{"formula": "cubic Cs2CdMnCl6", "sg": "Fm-3m, no. 225", "xc": "r2SCAN+U+rVV10", "net moment [μB per atom]": 0.00}
{"formula": "orthorhombic Ni14RuGa", "sg": "Amm2, no. 38", "xc": "r²SCAN", "net moment [μB per atom]": 0.65}
{"formula": "monoclinic Tl2CrZr2S6", "sg": "C2/m, no. 12", "xc": "r²SCAN", "net moment [μB per atom]": 0.00}
{"formula": "rhombohedral Ti3Nb3Sb2", "sg": "R32, no. 155", "xc": "r²SCAN", "net moment [μB per atom]": 0.00}
{"formula": "Mn3PtS8", "sg": "R-3m", "xc": "r2SCAN+rVV10", "net moment [μB per atom]": 0.00}
{"formula": "tetragonal MnPdAl2", "sg": "P4/mmm, no. 123", "xc": "r²SCAN", "net moment [μB per atom]": 0.81}
{"formula": "rhombohedral Na7USe6", "sg": "R3, no. 146", "xc": "r2SCAN+rVV10", "net moment [μB per atom]": 0.00}
{"formula": "monoclinic CrSiTe4", "sg": "C2/m, no. 12", "xc": "r2SCAN+rVV10", "net moment [μB per atom]": 0.00}
{"formula": "rhombohedral RuPt4", "sg": "R-3m, no. 166", "xc": "r²SCAN", "net moment [μB per atom]": 0.00}
{"formula": "Ni4Zn9", "sg": "I-43m", "xc": "r²SCAN", "net moment [μB per atom]": 0.04}
{"formula": "monoclinic CaLaFeTaO6", "sg": "Pc, no. 7", "xc": "r2SCAN+U", "net moment [μB per atom]": 0.00}
{"formula": "hexagonal Mn2Ta9S6", "sg": "P-62m, no. 189", "xc": "r²SCAN", "net moment [μB per atom]": 0.00}
{"formula": "orthorhombic iron(II) bromide (FeBr2)", "sg": "Ibam, no. 72", "xc": "r2SCAN+U+rVV10", "net moment [μB per atom]": 0.00, "lab value": "FeBr2 (P-3m1): saturation moment per atom = 1.416 μB (in a saturating field, 4.2 K, magnetization above the metamagnetic transition at 3.15 T)"}
{"formula": "rhombohedral Sc6TcO12", "sg": "R-3, no. 148", "xc": "r²SCAN", "net moment [μB per atom]": 0.00}
{"formula": "LiTc2Br8", "sg": "P1", "xc": "r2SCAN+rVV10", "net moment [μB per atom]": 0.00}
{"formula": "TiVRh2", "sg": "Amm2", "xc": "r²SCAN", "net moment [μB per atom]": 0.00}
{"formula": "cubic Sr2MnTiO6", "sg": "Pm-3m, no. 221", "xc": "r2SCAN+U", "net moment [μB per atom]": 0.15}
{"formula": "orthorhombic La3Co3Cu", "sg": "Cmcm, no. 63", "xc": "r²SCAN", "net moment [μB per atom]": 0.00}
{"formula": "cubic Rb2NaAmBr6", "sg": "Fm-3m, no. 225", "xc": "r2SCAN+rVV10", "net moment [μB per atom]": 0.60}
{"formula": "tetragonal Y5CuIn4", "sg": "P4/mmm, no. 123", "xc": "r²SCAN", "net moment [μB per atom]": 0.00}
{"formula": "tetragonal CoNi3Pt4", "sg": "I4/mmm, no. 139", "xc": "r²SCAN", "net moment [μB per atom]": 0.81}
{"formula": "FeCrSe4", "sg": "C2/m", "xc": "r2SCAN+rVV10", "net moment [μB per atom]": 0.00}
{"formula": "K2Mo2O5(C2O4)2·2H2O", "sg": "P21/c", "xc": "r2SCAN+U+rVV10", "net moment [μB per atom]": 0.00}
{"formula": "monoclinic C4H5GdN2O7S", "sg": "P2_1/c, no. 14", "xc": "r2SCAN+rVV10", "net moment [μB per atom]": 0.35}
{"formula": "orthorhombic Sc5CoPd2", "sg": "Pbam, no. 55", "xc": "r²SCAN", "net moment [μB per atom]": 0.00}
{"formula": "NiSe", "sg": "R3m", "xc": "r²SCAN", "net moment [μB per atom]": 0.00}
{"formula": "orthorhombic Ba2MnGaTe5", "sg": "Cmc2_1, no. 36", "xc": "r2SCAN+rVV10", "net moment [μB per atom]": 0.44}
{"formula": "orthorhombic Mn2FeSn", "sg": "Imm2, no. 44", "xc": "r²SCAN", "net moment [μB per atom]": 0.00, "lab value": "Mn2FeSn (alloy, P63/mmc): saturation moment per atom = 1.045 μB (5 K, neutron powder diffraction)"}
{"formula": "NbRuB3", "sg": "Cmcm", "xc": "r²SCAN", "net moment [μB per atom]": 0.00}
{"formula": "monoclinic ZnNiScO4", "sg": "C2/c, no. 15", "xc": "r2SCAN+U", "net moment [μB per atom]": 0.00}
{"formula": "Ce4C2I2Br3", "sg": "C2/m", "xc": "r2SCAN+rVV10", "net moment [μB per atom]": 0.02}
{"formula": "tetragonal Ir2CrAl", "sg": "I4/mmm, no. 139", "xc": "r²SCAN", "net moment [μB per atom]": 0.00}